Simulation summary

- SrPb2Bi (#123), -1.6% equibiaxial strain in (110): PBEsol (remark: without LO-TO splitting) maximum zone-center phonon frequency (no LO-TO splitting) 135 cm⁻¹
- Ag3ZrF7 (#8): SevenNet-0 (machine-learned potential) (remark: without LO-TO splitting) maximum zone-center phonon frequency (no LO-TO splitting) 514 cm⁻¹
- SbSI (antimony sulfoiodide) (#12): rVV10 (remark: without LO-TO splitting) maximum zone-center phonon frequency (no LO-TO splitting) 290 cm⁻¹
- MgTa2O6 (magnesium tantalate) (#12): r2SCAN (remark: without LO-TO splitting) maximum zone-center phonon frequency (no LO-TO splitting) 872 cm⁻¹
- Y2Cu2Te (#187): HSE06 (remark: without LO-TO splitting) maximum zone-center phonon frequency (no LO-TO splitting) 229 cm⁻¹
- SrPbHgO2ICl (#8): MACE-MPA-0 (machine-learned potential) (remark: without LO-TO splitting) maximum zone-center phonon frequency (no LO-TO splitting) 511 cm⁻¹
- Ag2HgSiSe4 (I-42m): PBEsol (remark: without LO-TO splitting) maximum zone-center phonon frequency (no LO-TO splitting) 395 cm⁻¹
- Cd3Hg2STe4 (#160): r2SCAN (remark: without LO-TO splitting) maximum zone-center phonon frequency (no LO-TO splitting) 245 cm⁻¹
- AuAl (#221), in the unit cell of PdAl: PBEsol (remark: without LO-TO splitting) maximum zone-center phonon frequency (no LO-TO splitting) 246 cm⁻¹
- ZnAu2Sn (#225): HSE06 (remark: without LO-TO splitting) maximum zone-center phonon frequency (no LO-TO splitting) 96 cm⁻¹
- tetradymite-type Bi2Te2Se: PET-OMat-S+D3(BJ) (machine-learned potential) (remark: without LO-TO splitting) maximum zone-center phonon frequency (no LO-TO splitting) 152 cm⁻¹; vs experimental value: highest zone-centre phonon = 154.6 cm⁻¹ (ordered tetradymite, quintuple layers Te-Bi-Se-Bi-Te, single crystal, 10 K, Raman scattering)
- Ruddlesden-Popper barium orthostannate, +2% [110] uniaxial strain: r2SCAN (remark: without LO-TO splitting) maximum zone-center phonon frequency (no LO-TO splitting) 581 cm⁻¹
- PbCdSSe (P63mc): PET-OMat-S (machine-learned potential) (remark: without LO-TO splitting) maximum zone-center phonon frequency (no LO-TO splitting) 259 cm⁻¹
- CuCdAlS3 (Cm), +2% biaxial strain in the (001) plane, other dimensions held: MACE-MPA-0 (machine-learned potential) (remark: without LO-TO splitting) maximum zone-center phonon frequency (no LO-TO splitting) 415 cm⁻¹
- Mg3Zn3S2Se4 (#8), +2% [010] uniaxial strain: MACE-MPA-0 (machine-learned potential) (remark: without LO-TO splitting) maximum zone-center phonon frequency (no LO-TO splitting) 318 cm⁻¹
- ZnZr2Ti (#123): PET-MAD-S 1.6 (machine-learned potential) (remark: without LO-TO splitting) maximum zone-center phonon frequency (no LO-TO splitting) 197 cm⁻¹
- NiAu3 (#123), -4.5% equibiaxial strain in (001): r2SCAN (remark: without LO-TO splitting) maximum zone-center phonon frequency (no LO-TO splitting) 219 cm⁻¹
- SrIrGe2 (#166), +0.75% equibiaxial strain in (0001): HSE12s (remark: without LO-TO splitting) maximum zone-center phonon frequency (no LO-TO splitting) 198 cm⁻¹
- YTaAl (#129): HSE06 (remark: without LO-TO splitting) maximum zone-center phonon frequency (no LO-TO splitting) 300 cm⁻¹
- Sc2S2Se (R-3m): HSE06+D3 (remark: without LO-TO splitting) maximum zone-center phonon frequency (no LO-TO splitting) 361 cm⁻¹
- Li3TaO4 (lithium orthotantalate) (#12), -1% equibiaxial strain in (001): PBEsol (remark: without LO-TO splitting) maximum zone-center phonon frequency (no LO-TO splitting) 745 cm⁻¹
- L12 TiPd3, -3% [111] uniaxial strain: HSE06 (remark: without LO-TO splitting) maximum zone-center phonon frequency (no LO-TO splitting) 237 cm⁻¹
- K2NaRhI4Br2 (#12): r2SCAN+D3(BJ) (remark: without LO-TO splitting) maximum zone-center phonon frequency (no LO-TO splitting) 244 cm⁻¹
- rutile vanadium dioxide: SevenNet-0 (machine-learned potential) (remark: doubtful: it relaxed to a cell whose proportions differ from the given one's by over 8%; without LO-TO splitting) maximum zone-center phonon frequency (no LO-TO splitting) 670 cm⁻¹; vs experimental value: VO2 (low-temperature phase, P21/c): highest zone-centre phonon = 710 cm⁻¹ (infrared-active, E perpendicular to a_m, infrared spectroscopy)
- CaHgI2 (#166), +4.5% equibiaxial strain in (11-20): PBEsol (remark: without LO-TO splitting) maximum zone-center phonon frequency (no LO-TO splitting) 209 cm⁻¹
- Sr2CuO3 (distrontium cuprate) (#71): HSE06 (remark: without LO-TO splitting) maximum zone-center phonon frequency (no LO-TO splitting) 516 cm⁻¹
- Pd2AgSn (#123): PBEsol (remark: without LO-TO splitting) maximum zone-center phonon frequency (no LO-TO splitting) 165 cm⁻¹
- ScTaO4 (I41md): PET-OMAD-S (machine-learned potential) (remark: without LO-TO splitting) maximum zone-center phonon frequency (no LO-TO splitting) 819 cm⁻¹
- GeSbSe3 (#148), +0.5% [1-100] uniaxial strain: r2SCAN+D3(BJ) (remark: without LO-TO splitting) maximum zone-center phonon frequency (no LO-TO splitting) 322 cm⁻¹
- c-boron arsenide, -2% [001] uniaxial strain: PBEsol (remark: without LO-TO splitting) maximum zone-center phonon frequency (no LO-TO splitting) 701 cm⁻¹; vs experimental value: unstrained BAs (zinc blende, F-43m): highest zone-centre phonon = 698 cm⁻¹ (single crystal, 294 K, Raman spectroscopy)
- Ag3AsSe4 (#215): AM05 (remark: without LO-TO splitting) maximum zone-center phonon frequency (no LO-TO splitting) 215 cm⁻¹
- Li2Mg2SbBi (#99): PBEsol+D3 (remark: without LO-TO splitting) maximum zone-center phonon frequency (no LO-TO splitting) 337 cm⁻¹